Computed values

Sc5GeS5 (C2/m, #12)
functional: r²SCAN
atomic volume: 20 Å3/atom

Ba5P4 (Pnma, #62)
functional: r2SCAN+rVV10
theoretical minimum direct band gap: 1.32 eV

Pr2Te4O11 (C2/c, #15)
functional: HSE
static εr: 19

Mo3CoB3 (Cmcm)
functional: r²SCAN
bulk elastic modulus: 327 GPa

MoThSi2 (Pnma, #62)
functional: r2SCAN+rVV10
bulk modulus (K): 151 GPa
shear modulus μ: 79 GPa
Young's modulus (Y): 203 GPa

Na8Li9Fe4O16 (P1)
functional: r2SCAN+U
theoretical band gap: 0.4 eV

BaSn3O4 (P-3)
functional: HSE
theoretical band gap: 2.7 eV

Y2Ge2O7 (P21/m, #11)
functional: r2SCAN+rVV10
bulk elastic modulus: 105 GPa

MgAl2SiN4 (I-42m)
functional: G0W0@r2SCAN
theoretical G₀W₀ gap: 5.29 eV

ordered Mg0.75Hg0.25S (P-43m, #215)
functional: PBE0
atomic volume: 23 Å3/atom

Ga3Nb2Hf3 (P63/mcm, #193), (21-30) surface
functional: r²SCAN
work function Φ: 4.2 eV

CdGa2Se2S2 (C2)
functional: r²SCAN
ρ_calc: 4.60 g cm⁻³
ΔE vs. competing phases: 3 meV/atom
cohesive energy (E_coh): 3.33 eV atom⁻¹

CuY2Ge3 (Fmmm, #69)
functional: r²SCAN
ΔEf: -0.7 eV atom⁻¹

GeAs2 (Pbam)
functional: HSE
theoretical minimum direct band gap: 1.36 eV
theoretical electronic band gap Eg with SOC included: 1.29 eV
measured: band gap = 1.06 eV (orthorhombic GeAs2 type), band gap = 1.06 eV

Li3BN2 (P21/c)
functional: HSE
ΔEf: -0.9 eV atom⁻¹
measured: Li3BN2 (P42/mnm): formation enthalpy = -534.5 kJ/mol (high-temperature oxide melt drop solution calorimetry)

Bi2RhBa (Cmcm, #63)
functional: r2SCAN+rVV10
atomic volume: 30 Å3/atom

Bi2InAuAg2 (Cmcm, #63)
functional: r2SCAN+rVV10
ΔEf: 0.0 eV atom⁻¹

Sc3YO6 (Ibca, #73), element: O
functional: r2SCAN, initial state alone
mean O 1s core-electron binding energy (CEBE) neglecting final-state effects: 526.02 eV
site-to-site spread (max − min) of O 1s binding energies in the initial-state approximation: 0.10 eV

W2MnYO8 (P2/c, #13)
functional: r2SCANh
ΔEf: -2.6 eV atom⁻¹

Ag4K2S3 (C2/m, #12)
functional: r2SCAN+rVV10
bulk elastic modulus: 42 GPa

arsenopyrite-type RuAsS
functional: QSGW
theoretical band gap: 1.4 eV
measured: optical gap = 1.2 eV (arsenopyrite type, 298 K, approximate, diffuse reflectance)

UGd2Se5 (Pnma, #62)
functional: r²SCAN
remark: the magnetic order is undecided
net magnetic moment μ: 0.0 μB/atom

Mn2Fe21B6 (Fm-3m), (111) surface
functional: r²SCAN
remark: on (111), next to Fe
kinetic barrier to dissociation of surface-bound H2 with the r2SCAN meta-GGA: 0.04 eV
ETS for H2 dissociation in r2SCAN: -0.29 eV

CaP (P-62m)
functional: HSE
theoretical band gap: 1.0 eV

Ag3PSe4 (Pmn21, #31)
functional: r²SCAN
remark: no self-trapped carrier was found
self-trapped hole (STH) binding energy: 0.00 eV

In3SeS3 (I-43m)
functional: r²SCAN
atomic volume: 23 Å3/atom

NiGdSb2 (P4/nmm, #129)
functional: r²SCAN
net magnetic moment μ: 0.0 μB/atom

PdNiCuO4 (Imma, #74)
functional: r²SCAN
ρ_calc: 6.64 g cm⁻³
ΔE vs. competing phases: 16 meV/atom
cohesive energy (E_coh): 4.22 eV atom⁻¹
DOS at the Fermi level: 0.24 per eV per atom

TbThNi2 (Amm2)
functional: r²SCAN
bulk elastic modulus: 87 GPa

NbHf7Zn16O32 (C2/m, #12)
functional: r²SCAN
ρ_calc: 6.79 g cm⁻³
ΔE vs. competing phases: 78 meV/atom
cohesive energy (E_coh): 5.39 eV atom⁻¹

Ti4C3N (R-3m, #166), (0001) surface
functional: the study of adsorption in HSE06+D4 (starting from r2SCAN's structures)
hydrogen adsorption energy E_ads at the HSE06-D4 level: -0.952 eV

Sc5AsSe4 (Immm, #71), (100) surface
functional: r²SCAN
remark: on (100), next to Sc
kinetic barrier to dissociation of surface-bound H2 with the r2SCAN meta-GGA: 0.02 eV
ETS for H2 dissociation in r2SCAN: -0.26 eV
dissociative chemisorption energy of H2 with fragments on neighbouring sites at the r²SCAN level: -2.02 eV